Calculated properties

Crystal	Space group	System	Method	Remark	Result	observed
Cs3WO3F3	R3, No. 146	-	PBEsol	-	arithmetic mean of the Voigt and Reuss shear moduli 9.21 GPa; Young's modulus E in the Hill approximation 25.14 GPa; elastic stiffness constant C11 45.20 GPa; elastic stiffness constant C12 30.00 GPa; elastic stiffness constant C13 25.24 GPa	-
WMoCuAl9	P312	-	PBEsol	doubtful	basal-plane ρe-ph at room temperature 199.2 uOhm cm; phonon-limited electrical resistivity ρc at room temperature 195.9 uOhm cm; λep 1.859; average distance an electron travels between collisions at room temperature 2.482 nm	-
ZrS2	P63mc	-3% biaxial strain in the (0001) plane	r2SCAN+D3(BJ)	without LO-TO splitting	top zone-centre optical mode 378 1/cm	unstrained ZrS2 (P-3m1): highest zone-centre phonon 335 cm⁻¹ (Raman at room temperature)
intermetallic Zr2Sn	I4/mmm, No. 139	-	LDA	-	density of states within about 0.2 eV of the Fermi energy 0.760 states/eV per atom; mean magnitude of the group velocity on the Fermi surface 2.715 10⁵ m/s	-
ordered Ge0.25Si0.75	P-6m2, No. 187	-2% (0001) biaxial strain	PET-MAD-S 1.6 (machine-learned potential)	-	volume per atom 20.1 Å³/atom	-
intermetallic ZrNi3	Fmmm, No. 69	-	r2SCAN	-	density of states within about 0.4 eV of the Fermi energy 0.828 states/eV per atom; ω_max(Γ) of the simulation cell 249.3 1/cm	-
ordered Ba0.25Sr0.75S	P4/mmm, No. 123	-	PET-OMAD-S (machine-learned potential)	-	formation energy from the elements -2.16 eV atom⁻¹	-
B2 ruthenium aluminide	Pm-3m, No. 221	-	WC	-	density of states within about 0.4 eV of the Fermi energy 0.770 states/eV per atom	-
CaIrB	P-6m2	-	HSE06	-	density of states within about 0.2 eV of the Fermi energy 0.296 states/eV per atom; mean magnitude of the group velocity on the Fermi surface 6.272 10⁵ m/s	-
potassium barium gallium oxide (KBaGaO3)	C2/m, No. 12	-	PBEsol	-	formation energy from the elements -1.96 eV atom⁻¹	-
potassium calcium hafnium sulfide (K2CaHfS4)	P2/m, No. 10	-	PBEsol	without LO-TO splitting	top zone-centre optical mode 310 1/cm	-
KSr2O6I	R-3, No. 148	-	LDA	-	lowest zone-center optical phonon frequency (negative if imaginary) 100.5 1/cm	-
W3TiC4	Amm2	-	PBEsol	-	density of states within about 0.2 eV of the Fermi energy 0.603 states/eV per atom	-
strontium palladium gold silicide (SrPdAuSi2)	I-4m2, No. 119	-	LDA (VWN)	-	density of states within about 0.2 eV of the Fermi energy 0.455 states/eV per atom	-
intermetallic BaCaGa	I4mm, No. 107	-	PBEsol+SOC	doubtful: it includes the strain energy of another functional's geometry	formation energy from the elements -0.29 eV atom⁻¹	-
intermetallic WCuAl2	I4/mmm, No. 139	-	PBEsol	-	density of states within about 0.2 eV of the Fermi energy 0.974 states/eV per atom; mean magnitude of the group velocity on the Fermi surface 2.269 10⁵ m/s; arithmetic mean of the Voigt and Reuss shear moduli 65.73 GPa; Young's modulus E in the Hill approximation 174.5 GPa; elastic stiffness constant C11 226.6 GPa; elastic stiffness constant C12 169.9 GPa	-